Calculated properties

When Nb7Ni (R-3m) is calculated with GGA-PBEsol, the volume is 17 Å³ per atom.
We ran GGA-PBEsol on CaMg2Hf9N3 (P-3m1) and found that its density of states within about 0.4 eV of the Fermi level is 0.604 states/eV per atom.
We ran DFT-LDA on hexagonal diamond elemental silicon ((11-20)-plane biaxial strain: -2.4%) and found that its energy relative to the unstrained cell is 15.52 meV/atom and its mean in-plane stress, positive in tension is -5.254 GPa.
When Rb3CrO8 (I-42m) (on the lattice of K3CrO8) is calculated with RS-DDH, the largest spin moment on one atom is 1.379 μB.
We ran GGA-PBEsol on MnTiH6 (R-3m) and found that its volume is 6 Å³ per atom.
When La2PdPtGe2N2 (P-4m2) (uniaxial strain ∥ [110]: +1.6%) is calculated with HSE, the density of states within about 0.2 eV of the Fermi level is 0.295 states/eV per atom.
When CaPb2Te3 (P-3m1) is calculated with SCAN+rVV10, the volume is 34 Å³ per atom.
We ran r²SCAN on Hg4Zn4SeSTe6 (P1) ((001)-plane biaxial strain: +1.2%) and found that its lattice constant a is 8.539 Å, its lattice constant b is 8.546 Å, its lattice constant c is 8.707 Å, its density is 6.633 g/cm³, its mean distance to the nearest neighbour is 2.596 Å and its shortest distance from Se to its first shell of neighbours is 2.480 Å.
We ran HSE on L21 AuAgZn2 and found that its bulk modulus is 112 GPa.
We ran GGA-PBEsol on MnFe4Al3 (P4/mmm) (-2% uniaxial strain along [001]) and found that its mean transverse strain is 0.650 %.
We ran r²SCAN+D3(BJ) on In3B3N4As2 (Amm2) (in the unit cell of Ga3B3N4As2) and found that its mean distance to the nearest neighbour is 1.635 Å and its mean distance from the In site to its first shell of neighbours is 1.924 Å.
We ran r²SCAN on A15 Cr3Ir and found that its density of states within about 0.2 eV of the Fermi level is 1.431 states/eV per atom.
We ran MACE-MPA-0 (machine-learned potential) on Mo2CrTaN4 (P-3m1) (in the unit cell of Mo2CrRuN4) and found that its shear modulus (Hill average) is 200.7 GPa, its Young's modulus (Hill average) is 531.0 GPa, its elastic constant C11 is 746.0 GPa, its elastic constant C12 is 359.1 GPa, its elastic constant C13 is 365.2 GPa and its elastic constant C33 is 843.8 GPa.
We ran MACE-MPA-0 (machine-learned potential) on Fe3Pt2Ni5 (P3m1) (remark: without LO-TO splitting) and found that its highest zone-center phonon frequency is 255 cm⁻¹.
We ran HSE06+D3(BJ) on AuF3 (C2/m) and found that its reflectance at 589 nm is 7.372 %, its refractive index at 589 nm is 1.745, its extinction coefficient at 589 nm is 0.000, its refractive index at 193 nm is 2.242 and its extinction coefficient at 193 nm is 0.083.
We ran GGA-PBEsol on GeHfO3 (Pm-3m) (at a pressure of 3 GPa) and found that its volume is 13 Å³ per atom.
We ran optPBE-vdW on ZrRuFeSn (F-43m) and found that its lowest optical phonon at the zone centre (negative if imaginary) is 184.6 cm⁻¹.
When Cd5ZnS4TeSe (Pm) is calculated with MN12-SX, the computed band gap is 1.2 eV.
When Ir5Ni3 (I-4m2) is calculated with r²SCAN, the volume is 13 Å³ per atom.
When Ga2PN (Amm2) is calculated with mTASK, the onset of strong absorption (10 per μm) is 2.732 eV, the reflectance at 589 nm is 23.92 %, the refractive index at 589 nm is 2.898, the extinction coefficient at 589 nm is 0.204, the refractive index at 193 nm is 2.382 and the extinction coefficient at 193 nm is 2.530.
We ran HSE12s on Mn5CoIn6 (Immm) and found that its density of states within about 0.4 eV of the Fermi level is 0.364 states/eV per atom, its spin polarisation near the Fermi level is -13.75 % and its largest spin moment on one atom is 4.453 μB.
When MnP-type PdSn (uniaxial strain ∥ [100]: +0.75%) is calculated with GGA-PBEsol, the volume is 19 Å³ per atom. Experiment gives unstrained PdSn (Pnma) a volume of 18.74 Å³/atom (diffraction).
We ran MACE-MPA-0 (machine-learned potential) on CoAl2 (I4/mmm) and found that its shear modulus (Hill average) is 60.86 GPa, its Young's modulus (Hill average) is 161.5 GPa, its elastic constant C11 is 179.6 GPa, its elastic constant C12 is 153.2 GPa, its elastic constant C13 is 128.2 GPa and its elastic constant C33 is 223.8 GPa.
When hexagonal indium zinc sulfide (P-3m1) is calculated with PET-OMat-S+D3(BJ) (machine-learned potential), the volume is 23 Å³ per atom. Measurements on it find a volume of 22.63 Å³/atom (diffraction).